First-principles data

formula, symmetry, system, lab value, theory, remark, result
Nb3TiB2Sn2, P3m1, -, -, PET-OMAD-S (machine-learned potential), -, minimum optical phonon frequency ω_min at the Γ point (imaginary modes negative) 69.43 cm-1
fluorite calcium difluoride, -, biaxially strained by -3% in the (110) plane, -, SCAN+rVV10, -, orientationally averaged effective hole mass (harmonic average) 1.842 mₑ; strain energy per atom 13.06 meV/atom; avg. in-plane stress (+ = tension) -5.504 GPa
FeNiP, P-62m, -, -, TPSS, -, magnetization M 0.4 μB/atom
LaMnSbO6, P312, at 6 GPa, -, HISS, -, magnetization M 0.3 μB/atom
Ti2NbB4, Immm, -, -, r2SCAN, -, formation energy -0.9 eV atom⁻¹
Pb2BiTaO6, C2/m, -, -, PBEsol, -, formation energy -1.8 eV atom⁻¹
Rb2InBiI6, Fm-3m, -, -, MGGAC, -, calculated band gap E_g 0.8 eV
Sc3CoPt2, P4/mmm, -, -, MACE-MPA-0 (machine-learned potential), -, volume per atom 17 Å³ per atom
RaAs2O6, P-31m, -, -, HSE06, -, "calculated direct gap E_g,dir 5.527 eV; Hill shear modulus 58.44 GPa; isotropic Young's modulus in the Voigt–Reuss–Hill (VRH) scheme 150.8 GPa; stiffness matrix element C11 264.3 GPa; stiffness matrix element C12 100.2 GPa; stiffness matrix element C13 54.94 GPa"
Mo3Ga2, P4/mbm, fixed Mo3Al2 cell, -, LAK, -, DOS within ~0.2 eV of E_F 0.687 states/eV per atom
Zr3Se, Cmcm, -, -, HSE06, -, DOS within ~0.2 eV of E_F 0.387 states/eV per atom
SO3, P21/c, +2% uniaxial strain along [001], -, rev-vdW-DF2, -, effective mass of electrons 0.82 mₑ
TiSn3S4Se4, Pm, -, -, rev-vdW-DF2, -, formation energy -0.6 eV atom⁻¹
Y2RuCo3, R-3m, -, -, PBEsol, -, "DOS within ~0.2 eV of E_F 1.179 states/eV per atom; spin polarization ratio near the Fermi energy -32.91 %; largest on-site spin moment 0.714 μ_B; E_MCA (positive: easy axis, negative: easy plane) 0.035 meV/atom; magnetocrystalline anisotropy energy density (positive for an easy axis) 0.372 MJ/m³; orbital moment m_orb of the most strongly magnetic element 0.057 μ_B"
Cs2KTiF6, Fm-3m, -, -, MS-PBEl, -, calculated band gap E_g 0.0 eV
magnesium fluorozirconate (MgZrF6), P4/mmm, ordered P4/mmm structure with 33% unlike-atom pairs, -, MACE-MPA-0 (machine-learned potential), -, volume per atom 18 Å³ per atom
Ta2Al3, C2/m, -, -, PBEsol, -, volume per atom 16 Å³ per atom
Mo4Mn5CrCo2, C2/m, -, -, r2SCAN, -, average distance from the Co site to its 6 nearest neighbors 2.378 Å
Sc2CuIn3, P3m1, -, -, r2SCAN, -, volume per atom 21 Å³ per atom
NaBrF6, R-3m, -, -, TASK, doubtful, orientationally averaged effective hole mass (harmonic average) 5.046 mₑ
C6H10INO2, P-1, under 8 GPa pressure, -, r2SCAN+D3(BJ), -, longest N bond length in the first coordination shell 1.023 Å; volume change -23.72 %
Mn5Ta, P-62m, -, -, LDA, -, magnetization M 2.4 μB/atom
Al4Zr2C5, R-3m, -0.75% biaxial strain in the (10-10) plane, unstrained Al4Zr2C5 (R3m): volume 11.86 Å³/atom (diffraction), PBEsol, -, volume per atom 12 Å³ per atom
Cs2Ca2PAs, P4mm, -, -, MACE-MPA-0 (machine-learned potential), -, minimum optical phonon frequency ω_min at the Γ point (imaginary modes negative) 48.83 cm-1